First-principles data

HSEsol gives Hf-site Nb in HfO2 in Pca21, orthorhombic (Nb doping level: 25%) a computed widest DOS gap near the Fermi level E_F of 3.082 eV, a computed energy gap between occupied and unoccupied states of 1.255 eV, a M_tot per cell of 1 Bohr magnetons and a maximum local spin moment of 0.833 Bohr magnetons. Measurements on undoped HfO2 (monoclinic, P21/c) find a band gap of 5.7 eV. PBEsol predicts that P substituting for O (next to 2 Al, 1 Ga and 1 In) in InGaAl2O6 in Cm (1 in 18) has a computed widest DOS gap near the Fermi level E_F of 1.163 eV and a computed energy gap between occupied and unoccupied states of 0.158 eV. HSE06@PBE gives a neutral Se monovacancy (site 3 of 6) in Cd5MgSe6 in P3m1, trigonal (periodic cell with 48 atoms) a computed widest DOS gap near the Fermi level E_F of 1.813 eV and a computed energy gap between occupied and unoccupied states of 1.813 eV. PBE0@PBE predicts that Zr substituting for Hf in HfSiO4 in Cmmm (1 in 4) has a computed widest DOS gap near the Fermi level E_F of 4.376 eV and a computed energy gap between occupied and unoccupied states of 4.376 eV. When undoped HfSiO4 (amorphous) is measured, the band gap is 6.0 eV. HSE06+D3(BJ) gives Br-site Se in K4Br3Cl in Pm-3m, cubic (site fraction 1/12) a computed widest DOS gap near the Fermi level E_F of 2.896 eV, a computed energy gap between occupied and unoccupied states of 1.636 eV, a M_tot per cell of 1 Bohr magnetons and a maximum local spin moment of 0.513 Bohr magnetons. PBEsol predicts that a neutral Sn monovacancy in SnMg2S3 in Immm, orthorhombic (periodic cell with 30 atoms) has a computed widest DOS gap near the Fermi level E_F of 1.056 eV and a computed energy gap between occupied and unoccupied states of 0.135 eV. PBEsol0 predicts that GaB3P4 in P-43m has a computed widest DOS gap near the Fermi level E_F of 1.780 eV and a computed energy gap between occupied and unoccupied states of 1.780 eV. r2SCAN+D3(BJ) gives defect chalcopyrite Ga2HgSe4 a computed widest DOS gap near the Fermi level E_F of 1.411 eV and a computed energy gap between occupied and unoccupied states of 1.411 eV. When it is measured, the band gap is 1.95 eV (300 K, unpolarized, optical absorption). HSE06@PBE gives a neutral O monovacancy (next to 1 Al) in AlGaIn2O6 in P-6m2, hexagonal (periodic cell with 30 atoms) a computed widest DOS gap near the Fermi level E_F of 1.713 eV and a computed energy gap between occupied and unoccupied states of 0.991 eV. HSE06 gives a neutral C monovacancy in Ge5C3 in P-43m, cubic (periodic cell with 32 atoms) a computed widest DOS gap near the Fermi level E_F of 0.579 eV and a computed energy gap between occupied and unoccupied states of 0.579 eV. PBEsol gives Bi substituting for As (site 3 of 7) in Ga4Al3As7 in Cm (1 in 21) a computed widest DOS gap near the Fermi level E_F of 0.448 eV and a computed energy gap between occupied and unoccupied states of 0.448 eV. PBE0@PBE predicts that HfSnO4 in Cmmm has a computed widest DOS gap near the Fermi level E_F of 4.633 eV and a computed energy gap between occupied and unoccupied states of 4.633 eV. PBEsol gives GeSi7 in R3m a computed widest DOS gap near the Fermi level E_F of 0.428 eV and a computed energy gap between occupied and unoccupied states of 0.428 eV. PBE predicts that LuScTa2O8 in C2 has a computed widest DOS gap near the Fermi level E_F of 3.855 eV and a computed energy gap between occupied and unoccupied states of 3.855 eV. LDA gives a neutral Si-on-Zr antisite in ZrSiO4 in I41/amd (36-atom cell) a computed widest DOS gap near the Fermi level E_F of 3.605 eV and a computed energy gap between occupied and unoccupied states of 3.605 eV. Experimentally, undoped ZrSiO4 (I41/amd) has a band gap of 7.1 eV (estimate from synchrotron-excited luminescence spectra). HSE06 gives SnZrS4 in P3m1, trigonal a computed widest DOS gap near the Fermi level E_F of 1.869 eV and a computed energy gap between occupied and unoccupied states of 1.869 eV. PBEsol predicts that In-site Hf in Ga2InAsSb2 in I-4m2, tetragonal (site fraction 1/5) has a computed widest DOS gap near the Fermi level E_F of 0.219 eV and a computed energy gap between occupied and unoccupied states of 0.000 eV. B3LYP gives beta-Zr2N2S a computed widest DOS gap near the Fermi level E_F of 1.896 eV and a computed energy gap between occupied and unoccupied states of 1.896 eV. Measurements on Zr2N2S (P63/mmc) find an optical gap of 2.9 eV (film, nanostructure, 99 nm, ellipsometry). HSE06 gives Ga2SeS in P3m1, trigonal a computed widest DOS gap near the Fermi level E_F of 2.030 eV and a computed energy gap between occupied and unoccupied states of 2.030 eV. HSE06@PBE gives AlGaIn2As4 in Pmm2, orthorhombic a computed widest DOS gap near the Fermi level E_F of 0.924 eV and a computed energy gap between occupied and unoccupied states of 0.924 eV. TPSS predicts that HgMg4ZnS4Se2 in Cm has a computed widest DOS gap near the Fermi level E_F of 1.713 eV and a computed energy gap between occupied and unoccupied states of 1.713 eV. PBE gives a neutral Mg monovacancy in wurtzite MgTe in P63mc, hexagonal (periodic cell with 36 atoms) a computed widest DOS gap near the Fermi level E_F of 2.142 eV and a computed energy gap between occupied and unoccupied states of 0.000 eV. When undoped MgTe (β, wurtzite, P63mc) is measured, the band gap is 3.49 eV (direct). PBE0@PBE predicts that a neutral Ga antisite on the In site (site 2 of 4) in AlGaIn4P6 in P1, triclinic (periodic cell with 36 atoms) has a computed widest DOS gap near the Fermi level E_F of 2.610 eV and a computed energy gap between occupied and unoccupied states of 2.610 eV. HSE03 gives a neutral Y monovacancy (site 1 of 2) in NbTaY2O8 in C2, monoclinic (periodic cell with 24 atoms) a computed widest DOS gap near the Fermi level E_F of 2.431 eV, a computed energy gap between occupied and unoccupied states of 0.000 eV, a M_tot per cell of 3 Bohr magnetons and a maximum local spin moment of 0.615 Bohr magnetons. HSE06@PBE predicts that SrCdPI in Pmm2 has a computed widest DOS gap near the Fermi level E_F of 1.744 eV and a computed energy gap between occupied and unoccupied states of 1.744 eV. WC gives PbMgO3 in R3c, rhombohedral a computed widest DOS gap near the Fermi level E_F of 0.960 eV and a computed energy gap between occupied and unoccupied states of 0.960 eV. AM05 predicts that NaLaZr2O6 in Imm2 has a computed widest DOS gap near the Fermi level E_F of 3.611 eV and a computed energy gap between occupied and unoccupied states of 3.611 eV. HSE06@PBE predicts that Zn2Cd3S3Se2 in Cm, monoclinic has a computed widest DOS gap near the Fermi level E_F of 1.595 eV and a computed energy gap between occupied and unoccupied states of 1.595 eV. r2SCAN predicts that skutterudite IrSb3 has a computed widest DOS gap near the Fermi level E_F of 0.356 eV and a computed energy gap between occupied and unoccupied states of 0.356 eV. HSE06@PBE gives a neutral As antisite on the P site in CuPt-ordered Ga2PAs in R3m, rhombohedral (periodic cell with 28 atoms) a computed widest DOS gap near the Fermi level E_F of 1.459 eV and a computed energy gap between occupied and unoccupied states of 1.459 eV. Experiment gives undoped Ga2PAs (alloy, F-43m) a band gap of 2.0 eV (300 K). PBE predicts that a neutral Li interstitial in Zn2SSe in P-4m2 (32-atom cell) has a computed widest DOS gap near the Fermi level E_F of 1.444 eV and a computed energy gap between occupied and unoccupied states of 0.000 eV. r2SCAN gives Mg3P2 in P-3m1, trigonal a computed widest DOS gap near the Fermi level E_F of 1.627 eV and a computed energy gap between occupied and unoccupied states of 1.627 eV. Experiment gives Mg3P2 (Ia-3) a band gap of 1.6 eV (approximate value).